{"formula": "MgMnO2(OH)2", "sg": "C2/c", "xc": "GGA-PBE", "density [g/cm³]": 3.30, "energy above competing phases [meV/atom]": -15, "cohesive energy [eV/atom]": 4.55}
{"formula": "Co-Ni-In compound CoNi14In7", "sg": "C2/m", "xc": "GGA-PBEsol", "largest atomic moment [μB]": 1.39, "magnetisation [T]": 0.00, "size of the spin polarisation at Fermi level [%]": 0.0, "lead of parallel spins over the best other order [meV per magnetic atom]": -4}
{"formula": "KPO3", "sg": "Pbcm", "xc": "r²SCAN", "density [g/cm³]": 2.81, "energy above competing phases [meV/atom]": 27, "cohesive energy [eV/atom]": 4.98, "experimental value": "KPO3 (phase not stated): density 2.39 g/cm³"}
{"formula": "chromium titanium oxide CrTiO3", "sg": "R32", "xc": "r2SCAN+rVV10", "largest atomic moment [μB]": 2.24, "magnetisation [T]": 0.47, "size of the spin polarisation at Fermi level [%]": 100}
{"formula": "gamma-cobalt orthosilicate", "xc": "r2SCAN+U", "largest atomic moment [μB]": 2.62, "magnetisation [T]": 1.03, "lead of parallel spins over the best other order [meV per magnetic atom]": 0.0, "experimental value": "Co2SiO4 (olivine, Pnma): ordered moment 3.86 μB (single crystal, for Co, 2.5 K, Co1 site (0,0,0), total moment, single-crystal neutron diffraction)"}
{"formula": "lithium orthogermanate", "sg": "Cm", "xc": "a learned potential, on a structure that the potential relaxed and DFT didn't", "volume by a learned potential, on a structure that it relaxed and DFT didn't [Å³ per atom]": 12.22, "formation energy by a learned potential, on a structure that it relaxed and DFT didn't [eV per atom]": -2.199, "energy above rivals by a learned potential, on a structure that it relaxed and DFT didn't [meV per atom]": 84, "experimental value": "Li4GeO4 (Cmcm): volume 9.60 Å³/atom (diffraction)"}
{"formula": "scheelite-type scandium phosphate", "xc": "DD-r2SCANH", "calculated band gap [eV]": 7.4, "experimental value": "ScPO4 (I41/amd): band gap 7.2 eV"}
{"formula": "rubidium copper chloride Rb3CuCl5", "sg": "C2/c", "xc": "r²SCAN", "remark": "the magnetic order is undecided", "largest atomic moment [μB]": 0.57, "magnetisation [T]": 0.04, "lead of parallel spins over the best other order [meV per magnetic atom]": 0.0}
{"formula": "SrMnNiAs2", "sg": "P4/nmm", "xc": "HSE", "calculated band gap [eV]": 0.0}
{"formula": "cesium sodium lithium fluoride Cs3NaLiF5", "sg": "Cm", "xc": "r2SCAN0", "calculated least direct gap [eV]": 9.11, "density [g/cm³]": 4.38, "energy above competing phases [meV/atom]": 35}
{"formula": "sodium fluoroborate", "sg": "P21/m", "xc": "r²SCAN", "density [g/cm³]": 2.63, "energy above competing phases [meV/atom]": 22, "experimental value": "NaBF4 (phase not stated): density 2.47 g/cm³ (298 K, orthorhombic crystals)"}
{"formula": "InPBr", "sg": "P-3m1", "xc": "r2SCAN+rVV10", "calculated excess of a free layer's least direct gap over its band gap [eV]": 0.00, "depth of a free layer's highest filled level below the vacuum's [eV]": 6.73, "step in the vacuum level across a free layer [eV]": 0.00, "calculated excess of a free layer's band gap over the crystal's [eV]": 0.03, "net moment of a free layer [μB per nm²]": 0}